How well do first-principles methods describe TlSrVO4 (P212121)?

### Volume
| source | value | notes |
|---|---|---|
| PBE+U | 16.64 Å³/atom | calculated |
| r2SCAN | 15.87 Å³/atom | calculated |
| experiment | 15.83 Å³/atom | diffraction |